Computed values

1. orthorhombic BaCu2GeO4 (space group No. 23): HSE06 volume 14.6 Å³ per atom
2. rhombohedral La2Pd7Au3 (space group No. 160), without spin polarization: r2SCAN+rVV10 volume 18.3 Å³ per atom
3. hexagonal Hf3Pt3Al2 (space group No. 193): r²SCAN volume 17.5 Å³ per atom
4. cubic LiRhO2 (space group No. 227): PBE volume 9.8 Å³ per atom
5. Sr2TeOF6 (space group Cc): r²SCAN volume 15.9 Å³ per atom
6. CdGa4Sb4Se (space group R3m): r2SCAN+rVV10 volume 28.4 Å³ per atom
7. rhombohedral V3Cr2B12 (space group No. 166): r²SCAN volume 8.1 Å³ per atom
8. L10 CrPd (space group P4/mmm): PBE volume 14.4 Å³ per atom
9. orthorhombic VO (space group No. 38): r2SCAN+U volume 10.0 Å³ per atom [experimental value: VO (Fm-3m): volume = 8.74 Å³/atom (diffraction)]
10. tetragonal CePd4Al8 (space group No. 139): PBE volume 16.6 Å³ per atom
11. Co2TeO6 (space group P21212): r2SCAN+U volume 10.1 Å³ per atom
12. rhombohedral LiMnF4 (space group No. 146): r2SCAN+U volume 15.6 Å³ per atom